Simulation summary

CsCl-type AgLi
functional: AM05
cell volume per atom: 15.0 Å³/atom
experiment: volume 15.90 Å³/atom (diffraction)

trigonal WMo2 (P-3m1)
functional: DFT (PBEsol)
cell volume per atom: 15.5 Å³/atom

tetragonal Ba2Pd4BiAs3 (I4mm)
functional: SevenNet-0 (machine-learned potential)
cell volume per atom: 25.0 Å³/atom

hexagonal MoSiC2 (P6_3mc)
functional: DFT (PBE)
cell volume per atom: 11.7 Å³/atom

orthorhombic TaNb2CN2 (Immm)
functional: PET-OMat-S (machine-learned potential)
cell volume per atom: 11.2 Å³/atom

orthorhombic SnTiO4 (Cmmm)
functional: DFT (PBE)
cell volume per atom: 11.7 Å³/atom

orthorhombic Ag6SiSb (Pmm2)
functional: DFT (PBEsol)
cell volume per atom: 17.4 Å³/atom

BaH2 (Pnma)
functional: MACE-MPA-0 (machine-learned potential)
cell volume per atom: 18.3 Å³/atom
experiment: volume 18.54 Å³/atom (diffraction)

cubic BaCaSn2O6 (Fm-3m)
functional: PW91
cell volume per atom: 13.9 Å³/atom

orthorhombic Mn3Co2IrGe6 (Cmmm)
functional: DFT (PBEsol)
cell volume per atom: 14.5 Å³/atom

alpha-cristobalite silica (P4_32_12)
functional: BKS (force field)
cell volume per atom: 13.2 Å³/atom
experiment: volume 14.35 Å³/atom (diffraction)

monoclinic K8Ag2Au2Bi3Sb (Cm)
functional: PET-OMat-S+D3(BJ) (machine-learned potential)
cell volume per atom: 33.6 Å³/atom